Compound	Space group	System	measured	Functional	Result
Se3Te5Zn8	P3m1, No. 156	-	-	DFT (PBEsol)	theoretical smallest direct gap 0.531 eV
C7H10N2O2	P-1	at 6 GPa	-	HSE06+D3(BJ)	theoretical smallest direct gap 5.558 eV
LiS3Ta	R3c, No. 161	-	-	GW (G0W0@r²SCAN)	theoretical smallest direct gap 1.301 eV
zinc-blende MgSe	-	+3.38% shear deformation between [001] and [110]	unstrained MgSe (zinc blende, F-43m): band gap 4.05 eV (300 K)	hybrid DFT (HSE06)	theoretical smallest direct gap 3.487 eV; hole mass (harmonic mean over directions) 0.561 m_e; energy relative to the unstrained cell 2.397 meV/atom; shear stress 0.862 GPa
AuH6LiRb2	I4/mmm, No. 139	+1% [100] uniaxial strain, lateral dimensions fixed	-	hybrid DFT (HSE06)	theoretical smallest direct gap 3.860 eV
CdPbSe2	P3m1, No. 156	-	-	evGW0@r²SCAN	theoretical smallest direct gap 1.904 eV
CHf2N4	P-3m1, No. 164	(0001) biaxial strain, ε = +2%	-	SCAN+rVV10	theoretical smallest direct gap 2.829 eV
BeMgO2	I-42d	-	-	hybrid DFT (HSE06)	theoretical smallest direct gap 6.533 eV; shear modulus (Hill average) 76.96 GPa; Young's modulus (Hill average) 200.2 GPa; elastic constant C11 270.3 GPa; elastic constant C12 126.8 GPa; elastic constant C13 146.0 GPa
InGa3Al4As8	R3m	on the lattice of InGa3Al4P8	-	hybrid DFT (HSE06)	theoretical smallest direct gap 1.953 eV
β-Li3TaO4	C2/c	-	smallest direct gap 4.85 eV (diffuse reflectance)	TASK	theoretical smallest direct gap 5.909 eV
Ba2O3Zn	Immm, No. 71	+2% [100] uniaxial strain, lateral dimensions fixed	-	GW (G0W0@HSE06)	theoretical smallest direct gap 2.307 eV
hexagonal BN	-	-3.6% strain applied along the [1-100] axis	BN (hexagonal (layered), P63/mmc): smallest direct gap 6.42 eV (film, 300 K, photocurrent excitation spectroscopy)	GW (G0W0@PBE)	theoretical smallest direct gap 5.210 eV